DFT results

formula, symmetry, system, method, calculated band gap [eV], experimental value
rhombohedral Sc2BiFeO6, R3, "+4.5% biaxial strain in (11-20), no Poisson relaxation", DFT (PBEsol), 0.94, -
GaAl3N4, P-43m, -, WC, 3.31, "GaAl3N4 (alloy, P63mc): band gap 5.2 eV (film, doped, 295 K, photoluminescence)"